The (010) surface plane of orthorhombic CdSiN2 (space group No. 26) (sites: 1) was studied in RPA, on RPBE's structures, where its CO adsorption energy (RPA) equals -0.10 eV.

Within HSE, wurtzite-stannite Cu2CdSiS4 is found to have a computed E_g of 2.39 eV. Experimentally, it has a band gap of 2.45 eV (wurtz-stannite, 300 K, indirect).

Within HSE, orthorhombic Ba3ZnO4 (space group No. 62) is found to have a computed direct band gap of 4.36 eV, a mass per unit volume of 6.27 g cm⁻³ and an energy relative to the most stable decomposition products of 96 meV per atom.

The (10-11) surface plane of rhombohedral CaAl2Sb2O7 (space group No. 155) was studied in r2SCAN+rVV10 (remark: edges about 0.8 eV deeper on a face of like energy), where its semilocal electron affinity χ = E_vac − E_C equals 2.22 eV and its IE (semilocal DFT) equals 5.80 eV.

monoclinic Ti5N2 (space group No. 15) was studied in r²SCAN, where its elongation of the equilibrium crystal shape equals 1.08, its flatness of the equilibrium crystal shape equals 1.03, its area fraction of the dominant facet family in the Wulff shape equals 23.5 %, its average surface energy of the equilibrium crystal shape equals 2.35 J/m^2, its formation energy E_f of 5 nm NPs equals -0.976 eV atom⁻¹ and its ECS sphericity equals 0.95.

Within r²SCAN, the neutral O vacancy in monoclinic HfMoO4 (space group No. 12) (O-rich chemical potentials) is found to have a ΔE_f of 4.65 eV.

Within r²SCAN, orthorhombic Li2SiO3 (lithium metasilicate) (space group No. 36) is found to have a volume per atom of 9.8 Å³/atom. When Li2SiO3 (Cmc21) is measured, the volume is 9.83 Å³/atom (298 K, diffraction).

monoclinic Sn7W8TcO32 (space group No. 5) was studied in HSE, where its computed E_g equals 1.71 eV.

Within r2SCAN+D4, hexagonal LaHg2 (space group No. 191) is found to have an enthalpy of formation of -0.60 eV atom⁻¹.

The (110) surface plane of tetragonal MnCoAl (space group No. 107) was studied in r²SCAN, where its surface energy σ equals 1.95 J/m^2.

orthorhombic La3RuSn2 (space group No. 62) was studied in r²SCAN, where its volume per atom equals 30.2 Å³/atom.

RbPO3 (space group Pnma) was studied in DD-RSH-CAM, where its computed E_g (DD-RSH-CAM) equals 9.97 eV.